Simulation summary

Task: estimate the DFT-PBEsol result for TiNi15Al4 (P4/mmm) (+0.75% biaxial strain in the (110) plane).
Answer: lattice constant a 3.535 Å, lattice constant c 17.69 Å, density 7.782 g/cm³, mean distance to the nearest neighbour 2.484 Å, shortest distance from Al to its first shell of neighbours 2.484 Å and longest distance from Al to its first shell of neighbours 2.516 Å

Task: estimate the DFT-PBE result for Nb2CN (P3m1, No. 156) (uniaxial strain ε = -3% along [1-100]).
Answer: lattice constant a 3.235 Å, lattice constant c 5.861 Å, density 6.472 g/cm³, mean distance to the nearest neighbour 2.031 Å, shortest distance from N to its first shell of neighbours 2.030 Å and longest distance from N to its first shell of neighbours 2.124 Å

Task: estimate the DFT (LDA) result for GaAl3O6 (R3, No. 146) (+1.5% isotropic strain within the (0001) plane).
Answer: lattice constant a 4.856 Å, lattice constant c 12.88 Å, density 4.670 g/cm³, mean distance to the nearest neighbour 1.872 Å, shortest distance from Al to its first shell of neighbours 1.865 Å and longest distance from Al to its first shell of neighbours 1.977 Å

Task: estimate the PBE+D3(BJ) result for 3R-MoS2 (R3m).
Answer: lattice constant a 3.152 Å, lattice constant c 17.96 Å, density 5.160 g/cm³, mean distance to the nearest neighbour 2.399 Å, shortest distance from Mo to its first shell of neighbours 2.398 Å and longest distance from Mo to its first shell of neighbours 2.399 Å
In the lab, it shows a = 3.17, c = 18.38 Å (3-layer polytype) and a density of 5.0098 g/cm³ (3R, single crystal).

Q: What does rev-vdW-DF2 give for MgGeO2 (C2/m) (at 10 GPa)?
A: The lattice constant a is 4.217 Å, the lattice constant b is 4.145 Å, the lattice constant c is 9.989 Å, the density is 4.913 g/cm³, the mean distance to the nearest neighbour is 2.015 Å and the shortest distance from Mg to its first shell of neighbours is 2.071 Å.

Q: What does DFT-PBE give for NaSr3BiO6 (R-3c, No. 167)?
A: The lattice constant a is 10.08 Å, the lattice constant c is 11.89 Å, the density is 5.624 g/cm³, the mean distance to the nearest neighbour is 2.273 Å, the shortest distance from Na to its first shell of neighbours is 2.483 Å and the longest distance from Na to its first shell of neighbours is 2.483 Å.

Task: estimate the DFT-PBE result for HfZr2TiN4 (Pmm2, No. 25) (uniaxial strain ε = -1% along [100]).
Answer: lattice constant a 3.098 Å, lattice constant b 5.407 Å, lattice constant c 5.428 Å, density 8.489 g/cm³, mean distance to the nearest neighbour 2.228 Å and shortest distance from Ti to its first shell of neighbours 2.205 Å

Q: What does DFT-PBEsol give for TaTi3Si4 (Pmmm, No. 47)?
A: The lattice constant a is 3.559 Å, the lattice constant b is 4.321 Å, the lattice constant c is 7.561 Å, the density is 6.239 g/cm³ and the mean distance to the nearest neighbour is 2.588 Å.

Task: estimate the DFT-PBE result for BaMg2Bi2 (P-3m1, No. 164) (+1.5% isotropic strain within the (0001) plane).
Answer: lattice constant a 4.993 Å, lattice constant c 8.248 Å, density 5.631 g/cm³, mean distance to the nearest neighbour 3.102 Å, shortest distance from Ba to its first shell of neighbours 3.611 Å and longest distance from Ba to its first shell of neighbours 3.611 Å
In the lab, unstrained BaMg2Bi2 (Al2CaSi2 type, P-3m1) shows a = 4.86, c = 8.22 Å (X-ray diffraction) and a density of 5.95 g/cm³ (X-ray density).

Q: What does DFT (r2SCAN) give for HfZrTiSiO8 (P2, No. 3) (+1% isotropic strain within the (100) plane)?
A: The lattice constant a is 5.338 Å, the lattice constant b is 5.471 Å, the lattice constant c is 5.624 Å, the density is 5.450 g/cm³, the mean distance to the nearest neighbour is 1.884 Å and the shortest distance from O to its first shell of neighbours is 1.798 Å.

Task: estimate the DFT (r2SCAN) result for HfCu3O4 (P2/m, No. 10) (at p = 1.5 GPa).
Answer: lattice constant a 5.453 Å, lattice constant b 3.133 Å, lattice constant c 6.044 Å, density 7.287 g/cm³, mean distance to the nearest neighbour 1.886 Å and mean distance from the Hf site to its 6 nearest neighbours 2.066 Å

Q: What does DFT-PBE give for MgMnOS (Cm, No. 8) (uniaxial strain ε = +3.6% along [100])?
A: The lattice constant a is 6.290 Å, the lattice constant b is 3.228 Å, the lattice constant c is 6.232 Å, the density is 3.707 g/cm³, the mean distance to the nearest neighbour is 2.239 Å and the shortest distance from Mn to its first shell of neighbours is 2.282 Å.

Task: estimate the DFT (r2SCAN) result for Ga4Br7 (R-3m) (+0.75% biaxial strain in the (0001) plane).
Answer: lattice constant a 7.418 Å, lattice constant c 44.86 Å, density 3.907 g/cm³, mean distance to the nearest neighbour 2.568 Å, shortest distance from Br to its first shell of neighbours 2.327 Å and longest distance from Br to its first shell of neighbours 2.551 Å

Task: estimate the DFT-PBE result for Sc4Mn3Ga16 (P4/mmm, No. 123).
Answer: lattice constant a 5.932 Å and lattice constant c 11.14 Å

Task: estimate the DFT-PBE result for RhPtO4 (Pmmm, No. 47) (+1.2% isotropic strain within the (001) plane).
Answer: lattice constant a 3.205 Å, lattice constant b 6.522 Å, lattice constant c 6.413 Å, density 8.967 g/cm³, mean distance to the nearest neighbour 1.998 Å and shortest distance from Rh to its first shell of neighbours 1.977 Å

Task: estimate the DFT (r2SCAN) result for NiAgCu2 (I-4m2, No. 119) (uniaxial strain ε = +2.4% along [110]).
Answer: lattice constant a 3.760 Å, lattice constant c 7.194 Å, density 9.591 g/cm³, mean distance to the nearest neighbour 2.602 Å, shortest distance from Cu to its first shell of neighbours 2.602 Å and longest distance from Cu to its first shell of neighbours 2.686 Å

Q: What does DFT-PBE give for Fe2CoNi (P2/m, No. 10)?
A: The lattice constant a is 2.452 Å, the lattice constant b is 3.985 Å, the lattice constant c is 4.743 Å, the density is 8.343 g/cm³, the mean distance to the nearest neighbour is 2.438 Å and the β of the conventional cell is 99.97 °.

Task: estimate the DFT (r2SCAN) result for Mo2GaC MAX phase.
Answer: lattice constant a 3.063 Å, lattice constant c 13.07 Å, density 8.556 g/cm³, mean distance to the nearest neighbour 2.275 Å, shortest distance from Ga to its first shell of neighbours 2.749 Å and longest distance from Ga to its first shell of neighbours 3.063 Å
Measurements on it find a = 3.01, c = 13.18 Å (powder) and a density of 8.79 g/cm³ (theoretical density from lattice parameters).

Task: estimate the DFT-PBE result for Ba3Fe4Ge16 (I4/mmm, No. 139).
Answer: lattice constant a 6.445 Å and lattice constant c 22.43 Å

Q: What does DFT-PBEsol give for Hf5Co4Ni (P4/mmm, No. 123) (+2% isotropic strain within the (001) plane)?
A: The lattice constant a is 3.176 Å, the lattice constant c is 15.20 Å, the density is 12.85 g/cm³, the mean distance to the nearest neighbour is 2.706 Å, the shortest distance from Co to its first shell of neighbours is 2.695 Å and the longest distance from Co to its first shell of neighbours is 2.722 Å.

Task: estimate the DFT (r2SCAN) result for MgZnAl4O8 (Cm, No. 8) (+1.5% isotropic strain within the (001) plane).
Answer: lattice constant a 17.18 Å, lattice constant b 3.105 Å, lattice constant c 5.213 Å, density 3.915 g/cm³, mean distance to the nearest neighbour 1.893 Å and shortest distance from Al to its first shell of neighbours 1.762 Å

Q: What does DFT (r2SCAN) give for MgZn3O4 (Cc, No. 9) (-1% isotropic strain within the (001) plane)?
A: The lattice constant a is 10.27 Å, the lattice constant b is 6.425 Å, the lattice constant c is 5.694 Å, the density is 5.027 g/cm³, the mean distance to the nearest neighbour is 1.963 Å and the shortest distance from O to its first shell of neighbours is 1.954 Å.

Q: What does DFT-PBEsol give for W2RhCo5 (Amm2, No. 38) (+1% isotropic strain within the (100) plane)?
A: The lattice constant a is 4.069 Å, the lattice constant b is 5.211 Å, the lattice constant c is 8.918 Å, the density is 13.44 g/cm³, the mean distance to the nearest neighbour is 2.500 Å and the shortest distance from W to its first shell of neighbours is 2.487 Å.

Q: What does DFT-PBEsol give for SnGe9Si2 (P3m1) (+1.2% biaxial strain in the (0001) plane)?
A: The lattice constant a is 4.069 Å, the lattice constant c is 19.85 Å, the density is 4.835 g/cm³, the mean distance to the nearest neighbour is 2.464 Å, the shortest distance from Ge to its first shell of neighbours is 2.427 Å and the longest distance from Ge to its first shell of neighbours is 2.645 Å.

Task: estimate the DFT-PBE result for PtNiSi2 (Pmn21) (-1.6% biaxial strain in the (100) plane).
Answer: lattice constant a 3.586 Å, lattice constant b 5.318 Å, lattice constant c 5.751 Å, density 9.385 g/cm³, mean distance to the nearest neighbour 2.360 Å and shortest distance from Pt to its first shell of neighbours 2.353 Å

Task: estimate the DFT (r2SCAN) result for Sr2Nb2O7 (Cmc2_1, No. 36) (-0.5% isotropic strain within the (100) plane).
Answer: lattice constant a 3.976 Å, lattice constant b 26.77 Å, lattice constant c 5.708 Å, density 5.172 g/cm³, mean distance to the nearest neighbour 2.013 Å and shortest distance from Nb to its first shell of neighbours 1.818 Å
Experiment gives Sr2Nb2O7 (Cmc21) a = 3.933, b = 26.726, c = 5.683 Å (diffraction, on the paper's own axes). Experiment gives unstrained Sr2Nb2O7 (Cmc21) a density of 5.206 g/cm³ (from XRD lattice parameters).

Q: What does DFT-PBEsol give for EuCdZnP2 (P3m1)?
A: The lattice constant a is 4.158 Å, the lattice constant c is 6.851 Å, the density is 6.340 g/cm³, the mean distance to the nearest neighbour is 2.603 Å, the shortest distance from Zn to its first shell of neighbours is 2.500 Å and the longest distance from Zn to its first shell of neighbours is 2.729 Å.

Task: estimate the DFT (r2SCAN) result for sigma-Ta2Al (P42/mnm) (at 7.5 GPa).
Answer: lattice constant a 9.783 Å, lattice constant c 5.128 Å, density 13.16 g/cm³, mean distance to the nearest neighbour 2.620 Å, shortest distance from Al to its first shell of neighbours 2.641 Å and longest distance from Al to its first shell of neighbours 3.021 Å
Measurements on Ta2Al (Nb2Al type, P42/mnm) at ambient pressure find a = 9.828, c = 5.232 Å. Measurements on Ta2Al (P42/mnm) at ambient pressure find a density of 12.774 g/cm³ (X-ray).

Q: What does DFT-PBE give for EuPbTe2 (R-3m, No. 166) (uniaxial strain ε = -0.8% along [0001])?
A: The lattice constant a is 4.659 Å, the lattice constant c is 22.67 Å, the density is 7.180 g/cm³, the mean distance to the nearest neighbour is 3.281 Å, the shortest distance from Pb to its first shell of neighbours is 3.299 Å and the longest distance from Pb to its first shell of neighbours is 3.299 Å.

Q: What does DFT-PBEsol give for Cs4ZnCl6 (Im-3m, No. 229) (at p = 4.5 GPa)?
A: The lattice constant a is 8.900 Å, the density is 3.814 g/cm³, the mean distance to the nearest neighbour is 2.737 Å, the shortest distance from Cs to its first shell of neighbours is 3.158 Å, the longest distance from Cs to its first shell of neighbours is 3.158 Å and the change in volume is -19.99 %.

Q: What does DFT-PBEsol give for CaGaN (P4/nmm, No. 129) (+1.6% isotropic strain within the (001) plane)?
A: The lattice constant a is 3.595 Å, the lattice constant c is 7.424 Å, the density is 4.285 g/cm³, the mean distance to the nearest neighbour is 2.018 Å, the shortest distance from N to its first shell of neighbours is 1.842 Å and the longest distance from N to its first shell of neighbours is 1.842 Å.
As measured, unstrained CaGaN (Z phase, filled θ-CuTi type, P4/nmm) has a = 3.57, c = 7.558 Å. As measured, unstrained CaGaN (phase not stated) has a density of 4.268 g/cm³ (tetragonal, X-ray density).

Task: estimate the PBE+U result for KCrV2O7 (P2/c, No. 13).
Answer: lattice constant a 8.353 Å, lattice constant b 4.938 Å, lattice constant c 6.977 Å and β of the conventional cell 101.6 °